First-principles data

Hf₂ZrNbO₈ [Pmm2, #25] by DFT (PBEsol) -> average volume per atom 11 Å³ per atom
MgZnGe2O4 [Pm], Pm order with 42% unlike pairs by DFT (PBEsol) -> average volume per atom 13 Å³ per atom
lithium tellurite [Cc, #9] by DFT-LDA -> ε(0) 10
mercury(I) iodide [Fm3̄m, #225] by SevenNet-0 (machine-learned potential) (remark: doubtful: it includes the strain energy of another functional's geometry) -> E − E(I4/mmm) 217.0 meV per atom
sinoite (disilicon dinitride oxide), (001) biaxial strain, ε = -0.5% by DFT (PBE) -> lattice constant a 8.921 Å, b 5.522 Å, unit-cell edge length c 4.904 Å, crystallographic density D_x 2.755 g/cm3, mean distance to the closest neighbouring atom 1.675 Å, smallest first-neighbour distance of silicon 1.637 Å; vs experimental value: Si2N2O (Cmc21): a = 8.871, b = 5.491, c = 4.85 Å (diffraction, on the paper's own axes); unstrained Si2N2O (orthorhombic, Cmc21): density = 2.81 g/cm³ (theoretical (full) density)
CoPtNi [Imm2, #44], ε_biax = +2% in the (001) plane, all other strains zero by DFT (PBEsol) -> DOS near E_F (about ±0.2 eV) 1.063 states/eV per atom, average v_F 2.972 10⁵ m/s, near-E_F spin polarization -65.66 %, maximum atom-resolved spin moment 1.916 μB
lutetium scandium oxide [P3m1, #156] by MACE-MPA-0 (machine-learned potential) -> average volume per atom 12 Å³ per atom
Hf₂Zr₅N₇ [C2/m, #12] by DFT (PBEsol) -> average volume per atom 12 Å³ per atom
La₂YAlO₆ [P4/mmm, #123] by HSE06@PBE -> computed band gap E_g 3.8 eV
GeSi3O8 [C2], -2.4% uniaxial strain along [100] by DFT (PBEsol) -> lattice constant a 6.909 Å, b 7.094 Å, unit-cell edge length c 6.971 Å, crystallographic density D_x 2.769 g/cm3, mean distance to the closest neighbouring atom 1.645 Å, smallest first-neighbour distance of oxygen 1.630 Å
HfPtSe₃Te [P3m1, #156] by optB88-vdW -> E_f -0.9 eV/atom
Sb₂Se₂Te [R3̄m, #166], (0001) biaxial strain, ε = +1% by DFT-LDA -> strain energy per atom 1.374 meV per atom, ⟨σ_∥⟩ (tension positive) 0.863 GPa